formula  space group  case  functional  remark  result  lab value
tetragonal ZrHfSi2O8  #119  -  DFT (PBEsol)  -  heat of formation -3.29 eV atom⁻¹  -
rhombohedral AlZn  #166  +1% biaxial strain in the (0001) plane  DFT (PBE)  without LO-TO splitting  ω_max(Γ) 272 1/cm  -
Li8S3O  Pm-3m  +1.5% biaxial strain in the (001) plane  PBEsol+D3(BJ)  -  conduction-band effective mass 0.51 m0  -
Na2BiSbO6  R3  -  PET-OMat-S (machine-learned potential)  -  average volume per atom 14.4 A^3/atom  -
tetragonal HgCdS2  #115  -2% uniaxial strain along [110]  DFT (PBEsol)  -  strain energy per atom 0.804 meV per atom; σ (uniaxial, tension positive) -0.488 GPa  -
rhombohedral ZnHgTe2  #160  -  DFT (PBEsol)  doubtful: the gap is so narrow that the bands may be crossed or inverted  computed bandgap energy 0.04 eV  -
Mg3P2  Pn-3m  +1.5% biaxial strain in the (111) plane  GW (G₀W₀@PBE)  -  computed minimum direct band gap 1.664 eV  unstrained Mg3P2 (Ia-3): band gap 1.6 eV (approximate value)
monoclinic Zn5HgSe6  #6  +1% biaxial strain in the (001) plane  SevenNet-l3i5 (machine-learned potential)  -  strain energy per atom 1.480 meV per atom; mean biaxial stress (tension positive) 0.941 GPa  -
trigonal SnCSi2Te8  #156  -  DFT (PBEsol)  -  average volume per atom 52.8 A^3/atom  -
Fe5Ni  P-3m1  -  DFT (PBE)  -  heat of formation 0.10 eV atom⁻¹  -
monoclinic Cu5AgI6  #6  +0.75% uniaxial strain along [010]  PBE+D3+SOC  -  conduction-band effective mass 0.16 m0  -
AgF2  -  sheet  DFT (PBEsol)  -  unit-cell parameter b 5.907 angstrom; average nearest-neighbour interatomic distance 2.073 angstrom; vertical height h between the lowest and highest atoms 1.807 angstrom  -
tetragonal Ti2CaSrO6  #107  -  PBEsol0  -  computed bandgap energy 4.24 eV  -
monoclinic ZrGeSiN4  #6  -  MACE-MPA-0 (machine-learned potential)  -  lowest q = 0 optical phonon frequency ν_opt (minus sign if imaginary) 65.08 1/cm  -
monoclinic Ti3O5  #12  +0.5% biaxial strain in the (100) plane  PET-OMat-S (machine-learned potential)  -  average volume per atom 11.1 A^3/atom  unstrained Ti3O5 (C2/m): volume 10.93 Å³/atom (diffraction)
rhombohedral Ga2Pt4MnRe  #166  -  DFT (r2SCAN)  doubtful  average volume per atom 15.2 A^3/atom  -
tetragonal PbCsBr2I  #123  -  DFT (PBEsol)  doubtful: the k-mesh, or the interpolation on it, may be too coarse  direction-averaged optical dielectric constant 4.550; n_∞ (orientational average) 2.133  -
AlCl3  -  atomically thin sheet  DFT (LDA)  -  E_vac − E_CBM 2.52 eV  -
monoclinic In2Sc3N5  #12  -  PET-OMAD-S (machine-learned potential)  -  heat of formation -1.16 eV atom⁻¹  -
TiSn3O6  P4/mmm  on the lattice of TiPb3O6  rSCAN  -  computed bandgap energy 1.61 eV  -
monoclinic GeSi2N4  #6  -1% uniaxial strain along [001]  GFN1-xTB (tight binding)  -  average volume per atom 11.8 A^3/atom  -
orthorhombic Ni8As6BiSb  #42  -  SevenNet-l3i5 (machine-learned potential)  -  average volume per atom 15.6 A^3/atom  -
monoclinic AlGa5P3As3  #8  +1% uniaxial strain along [100]  DFT (PBEsol)  -  distance from Ga to its farthest first-shell neighbor 2.454 angstrom; average Poisson strain -0.296 %  -
1T-TiS2  -  +2% biaxial strain in the (0001) plane, other dimensions held  r²SCAN+rVV10  -  strain energy per atom 7.875 meV per atom; mean biaxial stress (tension positive) 3.494 GPa  -